Calculated properties

With PBE0-D3(BJ)//ωB97X-D3(BJ), we obtain for the gas-phase dissociation GaCl(NMe2) → GaCl + NMe2 (remark: not checked against measurements) a 0 K bond dissociation energy of 0.81 eV.

Calculations on an isolated neutral S–Cu atom pair (energies in the center-of-mass system, collision at zero impact parameter, lowest state found) with scalar-relativistic r2SCAN (remark: not checked against measurements) yield a classical turning point at 1 eV of 1.537 angstrom, a classical turning point at 3 eV of 1.471 angstrom, a classical turning point at 10 eV of 1.329 angstrom, a classical turning point at 30 eV of 1.132 angstrom, a classical turning point at 100 eV of 0.885 angstrom and a classical turning point at 300 eV of 0.687 angstrom.

Calculations on the gas-phase ion-pair formation e⁻ + MnO3Cl → MnO2Cl⁺ + O⁻ + e⁻ with PBE0-D3(BJ)//ωB97X-D3(BJ) (remark: not checked against measurements; the double hybrid and the other functionals disagree) yield an Eth (thermochemical, 0 K) of 12.32 eV.

With GGA-PBEsol, we obtain for ZrO2 with the monoclinic P21/c structure and dual cation substitution by La (3.12%) and Ta (3.12%) (fully relaxed, single Zr30LaTaO64 SQS) (remark: not checked against measurements) a shortest cell edge in the pseudocubic setting of 5.143 angstrom, a pseudocubic lattice parameter bpc, with apc ≤ bpc ≤ cpc of 5.224 angstrom and a longest pseudocubic axis of 5.300 angstrom.

Calculations on the bimolecular gas-phase exchange GeCl4 + SiH(CH3)3 → GeHCl3 + SiCl(CH3)3 with transition-state theory with Eckart tunneling on CCSD(T)//ωB97X-D3(BJ) (remark: not checked against measurements; its basis overbinds saddles with such heavy atoms, so the barrier is probably too low) yield a log10(k∞/cm³ molecule⁻¹ s⁻¹) at 100 °C of -36.1, a log10(k∞/cm³ molecule⁻¹ s⁻¹) at 200 °C of -31.5, a log10(k∞/cm³ molecule⁻¹ s⁻¹) at 300 °C of -28.4 and a log10(k∞/cm³ molecule⁻¹ s⁻¹) at 400 °C of -26.3.

With GGA-PBEsol, we obtain for rutile TiO2 with 1 Ti replaced by Ce in a supercell of 8 formula units (stress-free, space group Cm, the ideal rutile cell's axes a ≤ b) (remark: not checked against measurements; functionals disagree on how polar it is; the cell is polar, so this may be a frozen ferroelectric's response; undoped rutile TiO2 comes out much too soft; includes local shifts around the defects) a polarization P from ionic displacements and formal charges of 9.7 μC/cm2.

Calculations on the point defect Li_{i} in cubic diamond (C) with DD-RSH-CAM (remark: the carriers may be the host's own; a lower state may be missing; a further charge may be stable; this method missed its lab check) yield an upper limit of the stable charge-state range of 1 e and a lowest stable charge state q of 0.00 e.

With r²SCAN, we obtain for Ru (P63/mmc) (under a constant hydrostatic pressure of 8 GPa, in shear on (0001) along [1-100], other stresses relaxed, stress and strain counted from the hydrostatic state) a shortest Ru–Ru bond length at peak stress among bonds present in the unstrained crystal of 2.52 angstrom and a max. Ru-Ru interatomic distance at max. stress (zero-strain neighbor list) of 2.86 angstrom.

Calculations on a vacancy of Si in diamond cubic Si (Fd-3m) (in its lowest form at each charge) with HSE06 yield a ΔEf (q = +1, EF = E_VBM) at a hydrostatic volume change ΔV/V0 = +1.5% of 63 meV.

Calculations on the point defect F_{As} in zinc-blende AlAs (F-43m) (neutral charge state, relaxed off-site F, interstitial-vacancy-like configuration) with r2SCAN + T-matrix and Boltzmann transport (remark: this method missed its lab check) yield a n_defect for a 10% reduction in κL at 300 K of 2.3e+18 cm⁻³ and a n_defect for a 50% reduction in κL at 300 K of 3e+19 cm⁻³.

With PBEsol on HSE06 geometries, we obtain for the point defect V_{In} in cubic In2O3 (charge -2, spin 1/2, on the In site with 6 O at a mean 2.19 Å, about C1 symmetry, nucleus: In with 6 O at 2.09 to 2.28 Å, 4.91 Å from the atom with the most spin) (remark: this charge is never the stable one; the isotropic part lacks core polarization) an indium-115 isotropic HFC constant of -45.7 MHz and a ¹¹⁵In anisotropic HF coupling A_aniso (A∥ = A_iso + 2A_aniso) of 1.18 MHz.

With ωB97M-V//ωB97X-D3(BJ), we obtain for the gas-phase dissociation C2F5COF⁺ → CF3CFCFO + F⁺ (parent molecule: pentafluoropropionyl fluoride) (remark: not checked against measurements) an energy of dissociation at 0 K of 10.00 eV.

With GGA-PBEsol, we obtain for La-doped wurtzite Al0.75Sc0.25N with La on 4.17% of cation sites (fully relaxed, single Al34Sc12La2N48 SQS) a longitudinal sound velocity v33^D of 8.62 km s⁻¹.

Calculations on BaRu4Sb12 (Im-3) with r²SCAN yield a unit-cell edge length a of 9.379 angstrom. Measurements on BaRu4Sb12 (Im-3) find a = 9.315 Å (powder, X-ray diffraction).

With RPBE//r2SCAN+rVV10, we obtain for the reaction 1/2 S2(g) → S(surface) on Mo(100) slab, initially bare, with S surface coverage of 5.1 atoms per square nanometre (simulation cell with a 0.79 nm² cross-section parallel to the surface) (remark: r2SCAN+rVV10 missed its lab check; r2SCAN+rVV10's magnetism here may be an artefact) an integral reaction energy at this coverage, averaged from zero coverage of -3.74 eV and an avg. reaction energy, initial coverage 2.5 nm⁻², final coverage as stated of -3.65 eV.

With HISS, we obtain for a C dangling bond with three Si back bonds near the interface of SiO2 on 4H-SiC{0001} polar faces (0.8 Å into the 4H-SiC from interface 2, the C face, (000-1), of 4H-SiC against SiO2, total charge 0, reaction: C• + H2 → C-H + H) (remark: one path at one site in one model; the products have a lower arrangement; the same calculation in HSE06 missed its lab check) an ETS − EFS of 0.25 eV and an energy change of the reaction (products minus reactants) of 0.00 eV.

With r²SCAN, we obtain for polar orthorhombic Hf0.5Zr0.5O2 with Ti substituting for 6.25% of the cations ((111)-oriented film, ε = -2% (biaxial), one Hf15Zr15Ti2O64 special quasirandom structure, monodomain, x1 along the long cell axis, x3 along P referenced to fluorite) (remark: not checked against measurements) a C11 of 406 GPa, a C22 of 411 GPa, a C33 of 394 GPa, a C23 of 134 GPa, a C13 of 121 GPa and a C12 of 162 GPa.

Calculations on a Zn atom (bonded to 4 O; to 5 O without the defect; 2.44 Å from the defect) at an O vacancy holding one H (charge +1; as H on metal; the missing O was bonded to 3 In and 1 Zn; nearest metals In at 2.1 Å, In at 2.3 Å, In at 2.4 Å, Zn at 2.4 Å and Zn at 3.0 Å) in amorphous InGaZnO4 with r²SCAN (remark: such values missed their lab check; a learned potential made the glass) yield a ⁶⁷Zn NQCC (C_Q) of 22.2 MHz and a quadrupole asymmetry parameter η of 0.76.

Calculations on N vacancy close to the GaN(0001)/Al2O3 interface (at a depth of 1.5 Å in GaN, measured from interface 1 between its Ga face (0001) and Al2O3) with r²SCAN (remark: one site in one model; the defect moves or rebonds away from this site; includes a wider rearrangement of the stack; the same calculation in HSE06 missed its lab check) yield a Fermi level position above the GaN VBM where the stable charge state changes between +3 and +1 of 0.87 eV.

With TASK, we obtain for vacant O site near the boundary between non-crystalline HfO2 and non-crystalline Al2O3 (a-HfO2 side, 4.1 Å from interface 2, site with 3 Hf nearest neighbors) (remark: one site in one model; the glass itself may hold the carrier; a lower structure may be missing; the same calculation in HSE06 missed its lab check) a (+2/+1) charge transition level above the VBM of amorphous HfO2 of 4.44 eV.

Calculations on gaseous NbI5 (name: niobium pentaiodide) with ωB97M-V//ωB97X-D3(BJ) yield a Nb 4d AO contribution to the excess-electron MO (optimized anion) of 68 %, an I 5p AO contribution to the excess-electron MO (optimized anion) of 28 % and a √⟨r²⟩ of the excess-electron orbital at the anion's equilibrium structure of 1.9 angstrom.

With rev-vdW-DF2, we obtain for dmap adsorbed on Ni/Si-terminated NiSi(111) (dmap: 1-dimethylamino-2-propoxide) a net adsorbate charge (Bader partitioning of the electron density) of -0.78 e, a work-function difference between the surface with and without the adsorbate, one adsorbate per 1.16 nm² of -1.31 eV and an upper end of the adsorbate's harmonic vibrational spectrum of 3043 cm-1.

With LAK on r2SCAN geometries, we obtain for an In atom (neighbours O at 2.08, 2.13 and 2.13 Å; nearest metal Zn at 2.78 Å; 2.13 Å from the defect) with the most spin in its sphere at an O vacancy holding one H (charge 0; as H on metal; the missing O was bonded to 2 In and 2 Zn; nearest metals Zn at 2.0 Å, In at 2.1 Å, In at 2.4 Å, Zn at 3.0 Å and Zn at 3.1 Å) in a-InZnO (In:Zn = 1:3) (remark: a learned potential made the glass; this form is never the stable one in HSE06) a s-orbital spin population in the atom's PAW sphere of 0.152 electrons, a p-projected spin density integrated over the atomic PAW sphere of 0.108 electrons and a d spin density integrated over the atom's PAW sphere of -0.008 electrons.

Calculations on the gas-phase dissociation In(NMe2) → In + NMe2 with ωB97M-V//ωB97X-D3(BJ) (remark: not checked against measurements) yield a 0 K bond dissociation energy of 2.42 eV.